LDA run on GaAl4B3As8 (Cm) finished: calculated minimum direct energy gap = 0.505 eV
PET-MAD-S 1.6 (machine-learned potential) run on GaBN2 (No. 156) finished: lowest q = 0 optical phonon frequency ν_opt (minus sign if imaginary) = 266.9 cm⁻¹
TM run on Ru3Ni5 (Cmmm) (remark: doubtful: it includes the strain energy of another functional's geometry) finished: formation energy from the elements = 0.1 eV/atom
r²SCAN run on magnesium metavanadate (No. 162) finished: formation energy from the elements = -2.6 eV/atom; vs expt.: MgV2O6 (C2/m): formation enthalpy -2208.3 kJ/mol (298 K)
LDA run on boron tribromide (No. 176), under an applied pressure of 8 GPa finished: C33 = 89.34 GPa, C44 = 17.71 GPa, Poisson's ratio from the Hill-averaged bulk and shear moduli = 0.291
PBEsol run on Ca4Zn2N2BiSb (No. 123), under +1.5% shear between [001] and [110] finished: calculated energy band gap = 0.0 eV
TASK run on LuBiO3 (R3c) finished: electron band mass = 0.72 m₀
MACE-MPA-0 (machine-learned potential) run on YS2 (C2/m) finished: bulk modulus B = 69 GPa
PBEsol run on Nb3Zr3VBi2 (No. 189) finished: calculated energy band gap = 0.0 eV
HSE06 run on Tl4SiGeS10 (No. 1), in the unit cell of In4SiGeS10 (remark: doubtful) finished: hole eff. mass (directional harmonic avg.) = 0.827 m₀
DD-r2SCANH run on orthorhombic CsPbBr3 (Pnma), +2% uniaxial strain along [001] finished: calculated minimum direct energy gap = 4.825 eV
PET-OMat-S (machine-learned potential) run on TlIn4I5 (No. 166) finished: C44 = 10.00 GPa, Poisson's ratio from the Hill-averaged bulk and shear moduli = 0.334, longitudinal wave velocity of the polycrystalline aggregate = 2.018 km s⁻¹, vt (polycrystal) = 1.006 km s⁻¹, Debye temperature from elastic constants = 95.22 K
sX-LDA run on ordered GaTe0.5Se0.5 (No. 156) finished: calculated minimum direct energy gap = 0.900 eV, hole eff. mass (directional harmonic avg.) = 0.222 m₀; vs expt.: GaTe0.5Se0.5 (alloy, monoclinic, C2/m): band gap 1.8 eV (nanostructure, photoluminescence)
PBEsol run on Pb4PBiS (No. 107), under an applied pressure of 1 GPa finished: average volume per atom = 29 Å^3/atom
PBEsol run on Pb3GeSe4 (No. 139) (remark: without LO-TO splitting) finished: highest-frequency Γ mode without LO–TO splitting = 145 cm⁻¹
r2SCAN+rVV10 run on MgRePd6 (No. 107) finished: near-Fermi-level density of states (DOS, window half-width ≈ 0.2 eV) = 0.765 states/eV per atom
r²SCAN run on Ta2AgCo3Ni2 (No. 65) finished: near-Fermi-level density of states (DOS, window half-width ≈ 0.2 eV) = 0.309 states/eV per atom, Voigt–Reuss–Hill shear modulus = 111.2 GPa, VRH Young's modulus = 286.9 GPa, Poisson's ratio from the Hill-averaged bulk and shear moduli = 0.290, longitudinal wave velocity of the polycrystalline aggregate = 5.474 km s⁻¹, vt (polycrystal) = 2.978 km s⁻¹
vdW-DF-cx run on Ti6IrBi (Pm-3), at 3 GPa finished: near-Fermi-level density of states (DOS, window half-width ≈ 0.2 eV) = 1.117 states/eV per atom
HSE06 run on BaSrScFeO6 (F-43m) (remark: not the ground state) finished: Voigt–Reuss–Hill shear modulus = 99.87 GPa, VRH Young's modulus = 248.1 GPa, C11 = 288.1 GPa, C12 = 96.54 GPa, C44 = 102.7 GPa, largest local spin magnetic moment μ_spin = 2.727 Bohr magnetons
HSE06 run on BeMg3S4 (No. 215) finished: D_calc = 2.149 g/cm³, average distance from each atom to its closest neighbor = 2.264 Å, unit-cell parameter a = 5.456 Å, Mg-site bond length averaged over the 4 nearest neighbours = 2.437 Å
SOGGA run on Pb3SnTeSSe2 (No. 12) (remark: doubtful: the gap is so narrow that the bands may be crossed or inverted) finished: calculated energy band gap = 0.1 eV
HSE06 run on Ca5PdAg4 (No. 123), under uniaxial strain of +1% in the [100] direction, other dimensions fixed finished: calculated energy band gap = 0.0 eV
HSE06 run on Hf2Pb2C (No. 166) finished: calculated energy band gap = 0.0 eV
PBEsol run on Au7Ni2In2 (C2/m) finished: formation energy from the elements = 0.1 eV/atom
HSE06 run on NiRu (No. 221), in the unit cell of NiCu finished: near-Fermi-level density of states (DOS, window half-width ≈ 0.2 eV) = 0.585 states/eV per atom, largest local spin magnetic moment μ_spin = 0.000 Bohr magnetons
HSE06 run on Sr4PbSeI2 (No. 10) finished: calculated minimum direct energy gap = 0.321 eV
LDA run on SnTeS4 (No. 10) finished: calculated minimum direct energy gap = 1.137 eV
r²SCAN run on Al2V3Mo2 (No. 166) finished: D_calc = 6.543 g/cm³, average distance from each atom to its closest neighbor = 2.560 Å, unit-cell parameter a = 4.358 Å, c-axis lattice parameter = 18.45 Å, Al-site bond length averaged over the 14 nearest neighbours = 2.833 Å
rev-vdW-DF2 run on HfSnPtS6 (No. 156) finished: calculated energy band gap = 0.6 eV
HSE06 run on HoLa2O4Cl (No. 123) finished: average volume per atom = 18 Å^3/atom
PBEsol run on CeIrGa3 (I4mm) finished: near-Fermi-level density of states (DOS, window half-width ≈ 0.2 eV) = 1.072 states/eV per atom
PET-OMat-S (machine-learned potential) run on ZrZnSnAl (No. 47) finished: formation energy from the elements = -0.3 eV/atom